compound & space group & system & functional & remark & result & experimental value \\
\hline
RhGa15Ge4Sb8Te4 & Cm & - & r2SCAN+rVV10 & - & calculated electronic band gap 0.0 eV & - \\
monoclinic Ti$_3$La$_2$O$_9$ & C2/m & - & r2SCAN & - & bulk modulus B 201 GPa & - \\
tetragonal Zr$_3$GeO$_8$ & I$\bar{4}$2m & - & r2SCAN+rVV10 & - & magnetic moment per atom 0.0 μB per atom & - \\
Hf2Ti3N4 & P-3m1 & (10-12) surface & r2SCAN+rVV10 & - & E$_{surf}$ 2.4 J m-2 & - \\
monoclinic Tm$_5$S$_7$ & C2/m & - & r2SCAN & 4f moments left out & magnetic moment per atom 0.0 μB per atom & - \\
rhombohedral N$_3$S$_3$F$_3$(0001) surface & R$\bar{3}$ & - & r2SCAN+rVV10 & - & E$_{surf}$ 0.2 J m-2 & - \\
α-LiGaO2 & R-3m & - & r2SCAN & - & cell volume per atom 9 Å³/atom & LiGaO2 (Pna21): volume = 10.75 Å³/atom (diffraction) \\
orthorhombic TiCaO$_3$ & Pnma & - & r2SCAN & - & average surface energy of the equilibrium crystal shape 1.178 J m-2; dominant facet family's share of the equilibrium crystal shape (ECS) area 46 %; equilibrium crystal shape (ECS) flatness 1; elongation of the equilibrium crystal shape 1; Wulff shape sphericity Ψ 0.94; E$_{form}$ (5 nm NP) -3.342 eV per atom & - \\